Simulation summary

compound  space group  system  experiment  method  computed minimum vertical band gap [eV]
high tridymite (SiO₂)  -  (0001) plane strained biaxially by +1.2%  unstrained SiO2 (P42/mnm): optical gap 8.75 eV (single crystal, 290 K, optical absorption threshold)  PBE0@PBE  7.867
α-BiB₃O₆  C2, No. 5  (100) plane strained biaxially by +1.5%  -  PBEsol  4.115
TiO₂(B)  C2/m, No. 12  -  TiO2 (anatase, I41/amd): smallest direct gap 3.5 eV  PBEsol  2.958
Tl2CuInCl6  P-3m1  -  -  HSE06  2.916
AgBS₂  I4̄2d, No. 122  -  -  PBE0@PBE  3.918
Al₅GaAs₆  Pmm2, No. 25  -  -  HSE06@PBE  2.071
Mg₂PBr  P6̄m2, No. 187  -  -  HSE06@PBE  1.635
Sb2SeTe2  -  sheet  -  HSE06  1.250